{"compound": "Ga2At3", "space_group": "I41/amd", "method": "PET-MAD-S 1.6 (machine-learned potential)", "lowest optical phonon at the zone centre (negative if imaginary) [cm⁻¹]": -39.26}
{"compound": "ordered In0.5Al0.5P", "space_group": "P3m1", "method": "WC", "computed smallest direct gap [eV]": 1.466, "experiment": "In0.5Al0.5P (zincblende random alloy, F-43m): smallest direct gap = 2.6 eV (film, low-temperature optical absorption)"}